DFT results

Calculations on Na$_{4}$BrCl$_{3}$ (space group #38) with DFT (PBEsol) yield a volume of 32.1 A^3/atom. Calculations on CdZn$_{3}$S$_{4}$ (space group #115) with DFT (PBEsol) yield a volume of 20.5 A^3/atom. Calculations on tetragonal GeP with PET-OMAD-S (machine-learned potential) yield a volume of 17.5 A^3/atom. Experiment gives GeP (C2/m) a volume of 20.75 Å³/atom (90 K, diffraction). With PET-OMat-S (machine-learned potential), we obtain for TlPF$_{6}$ (space group #166) (+1.6% biaxial strain in the (0001) plane) a volume of 16.3 A^3/atom. Experimentally, unstrained TlPF6 (Pa-3) has a volume of 15.64 Å³/atom (diffraction). Calculations on K$_{2}$ZnCdSTe$_{2}$ (space group #8) with DFT (PBEsol) yield a volume of 30.7 A^3/atom. Calculations on NiAg$_{3}$In$_{2}$ (space group #10) with DFT-LDA yield a volume of 16.7 A^3/atom. With HSE06 hybrid DFT, we obtain for Mg$_{4}$RhAg (space group #123) a volume of 18.1 A^3/atom. With HISS, we obtain for TaOsFeZn (space group #44) (remark: doubtful) a volume of 14.7 A^3/atom. Calculations on In2S3 (space group I41md) with HSE06 hybrid DFT yield a volume of 31.2 A^3/atom. When In2S3 (R-3c) is measured, the volume is 21.83 Å³/atom (diffraction). With DFT (PBEsol), we obtain for Ca$_{3}$S$_{2}$Te (space group #164) a volume of 25.0 A^3/atom. With rigid-ion Morse (force field), we obtain for monoclinic ZrO$_{2}$ (space group #14) (at 10 GPa) a volume of 11.2 A^3/atom. In experiments on ZrO2 (P21/c) at ambient pressure, the volume is 11.73 Å³/atom (298 K, diffraction). With optB86b-vdW, we obtain for ZnO (space group #216) (-1.6% uniaxial strain along [110]) a volume of 12.0 A^3/atom. When unstrained ZnO (P63mc) is measured, the volume is 11.90 Å³/atom (293 K, diffraction).